Simulation summary

compound & space group & theory & result & experiment \\
\hline
MgSi & Pnma & DFT (r2SCAN) & absorptive part ε2 of the interband dielectric function averaged from 800 to 2500 nm 15 & - \\
Rb2NaCo(CN)6 & P21/c & DFT (r2SCAN) & band gap pressure coefficient 45.3 meV/GPa; computed hydrostatic deformation potential of the gap (dE_g/dlnV) -0.95 eV; computed direct-gap volume deformation potential aV -0.88 eV; bulk modulus −V(∂P/∂V) 20.9 GPa & - \\
Tb(NO3)3 & P21/c & r²SCAN+rVV10 & mh* (∥ c) 9.0 m₀; hole effective mass along the b axis 12 m₀; mh* (⊥ bc plane) 36 m₀ & - \\
rhombohedral Pb2AsAt & #166 & r²SCAN+rVV10 & partial DOS of Pb 6s states at EF per eV and Pb atom 0.007; partial DOS of Pb 6p states at EF per eV and Pb atom 0.038; partial DOS of As 4s states at EF per eV and As atom 0.013; partial DOS of As 4p states at EF per eV and As atom 0.063; partial DOS of At 6p states at EF per eV and At atom 0.005 & - \\
tetragonal ScZrNi2Sb2 & #122 & DFT (r2SCAN) & N(EF) 0.40 per eV per atom & - \\
cubic LiY2Ir & #225 & DFT (r2SCAN) & minimum lithium–yttrium bond distance d_min 3.01 Å; minimum yttrium–iridium bond distance d_min 3.01 Å & - \\
K2VI4Br2 & C2/m & r²SCAN+U+rVV10 shifted to the HSE06 gap & refractive index n (λ → ∞) 2.48; clamped-ion dielectric permittivity ε(∞) 6.15; index of refraction at 589 nm 1.71; birefringence Δn at long wavelengths 0.328; optical birefringence at 589 nm 0.389; direct absorption onset at α = 1 μm⁻¹ 1.33 eV & - \\
orthorhombic Cu2AuZn5 & #69 & DFT (r2SCAN) & ε2^inter(3 eV) 9.3; ε2^inter(5 eV) 4.6 & - \\
rhombohedral TmCo12B6 & #166 & DFT (r2SCAN) & elastic shear modulus 114 GPa; Young's modulus of elasticity 292 GPa; Poisson's ratio ν 0.28; theoretical density 8.49 g/cm³; bulk modulus −V(∂P/∂V) 218 GPa; elastic anisotropy (universal index) 0.31 & - \\
rhombohedral ScTi3Fe8 & #160 & DFT (r2SCAN) & avg. Bader charge (Sc) 1.46 e; avg. Bader charge (Ti) 1.24 e; avg. Bader charge (Fe) -0.65 e & - \\
rhombohedral Ni2PdSi4 & #166 & DFT (r2SCAN) & formation energy -0.4 eV per atom & - \\
Na2Sb2(C2O4)F6 & C2/c & DFT (r2SCAN) & mean atomic volume 14 Å3/atom & volume = 13.81 Å³/atom (diffraction) \\
orthorhombic Tl3PbI5 & #19 & r²SCAN+rVV10 & avg. Bader charge (Tl) 0.61 e; avg. Bader charge (Pb) 1.03 e; avg. Bader charge (I) -0.57 e & - \\
MgTi2NiPt2Zn2 & P-4m2 & DFT (r2SCAN) & elastic shear modulus 50.5 GPa; Young's modulus of elasticity 137 GPa; Poisson's ratio ν 0.35; theoretical density 10 g/cm³; bulk modulus −V(∂P/∂V) 157 GPa; elastic anisotropy (universal index) 6.5 & - \\
monoclinic Ti4Ni2Pd3 & #12 & DFT (r2SCAN) & magnetization M 0.3 μB per atom & - \\
monoclinic Li2HgS2 & #12 & DFT (r2SCAN) & formation energy -1.0 eV per atom & - \\
CaCu2O4 & Pbcm & DFT (r2SCAN) & me*[001] 0.55 m₀; electron mass parallel to the b-axis 1.9 m₀; me*[100] 9.6 m₀ & - \\
tetragonal Ba2Mg3In4Ga & #115 & DFT (r2SCAN) & absolute value of eQV_zz/h at the gallium nucleus 8.15 MHz; highest ν_NQR(Ga) 4.08 MHz & - \\
cubic Ca4Rh & #221 & DFT (r2SCAN) & formation energy -0.2 eV per atom & - \\
orthorhombic LaNi5P2 & #71 & DFT (r2SCAN) & N(EF) 0.71 per eV per atom & - \\
rhombohedral Ag4MgO6 & #166 & DFT (r2SCAN) & electron DOS mass mde 4.3 m₀; conduction band effective density of states Nc at 300 K 2.2e+20 per cm³; energy difference between the first and second conduction bands 0.59 eV; mh* 2.5 m₀; hole density-of-states effective mass 5.1 m₀; effective density of states in the valence band at 300 K 2.9e+20 per cm³ & - \\
orthorhombic CuSn3As4 & #31 & r²SCAN+rVV10 & partial DOS of Cu 3d states at EF per eV and Cu atom 0.060; partial DOS of Sn 5s states at EF per eV and Sn atom 0.15; partial DOS of Sn 5p states at EF per eV and Sn atom 0.17; partial DOS of As 4s states at EF per eV and As atom 0.044; partial DOS of As 4p states at EF per eV and As atom 0.23 & - \\
Ra2ZnP2 & Ibam & r²SCAN+rVV10 & electron effective mass 0.48 m₀ & - \\
hexagonal La6RuSb2 & #189 & r²SCAN+rVV10 & magnetic polarization J 0.098 T; spin polarization ratio at the Fermi level -11 % & - \\
monoclinic C10H10Cu2O12 & #14 & r²SCAN+rVV10 & formation energy -0.8 eV per atom & - \\
tetragonal ordered CaIn2.5Ga0.5 & #139 & DFT (r2SCAN) & real part of the dielectric function at 633 nm -27; imaginary part of the relative permittivity at 633 nm 16 & - \\
orthorhombic Zr6Au5In & #71 & DFT (r2SCAN) & partial DOS of Zr 4d states at EF per eV and Zr atom 1.16; partial DOS of Au 5d states at EF per eV and Au atom 0.14; partial DOS of In 5s states at EF per eV and In atom 0.029; partial DOS of In 5p states at EF per eV and In atom 0.36 & - \\
tetragonal Sr2CuAg3Sn4 & #115 & DFT (r2SCAN) & L* value 70; a* (CIELAB colour) 15; CIELAB b* (+ yellow, − blue) -2; chroma C* 16 & - \\
tetragonal V5Mo4Rh & #123 & DFT (r2SCAN) & Rh-site Vzz -8.88 ×10²¹ V/m²; ηQ(Rh) 0.00 & - \\
cubic KAt & #225 & r²SCAN shifted to the HSE06 gap with spin–orbit coupling & direct absorption onset at α = 10 μm⁻¹ 4.36 eV; optical absorption coefficient for vertical transitions at a wavelength of 589 nm 0.00 per μm; limiting efficiency of a 0.5-micrometre-thick solar cell based on the direct absorption spectrum 3.3 % & - \\
La2AlSi2 & Pbam & DFT (r2SCAN) & number of electrons in occupied 5d states per La atom 2.3; centre of gravity of the occupied La 5d states with respect to the Fermi energy -2.21 eV; number of electrons in occupied 4f states per La atom 0.2; centre of gravity of the occupied La 4f states with respect to the Fermi energy -1.61 eV; number of electrons in occupied 3p states per Al atom 1.9; centre of gravity of the occupied Al 3p states with respect to the Fermi energy -2.29 eV & - \\
trigonal Ta3PoI7 & #156 & r²SCAN+rVV10 & ab-plane hole mass 6.3 m₀; mh* (∥ c) 2.5 m₀ & - \\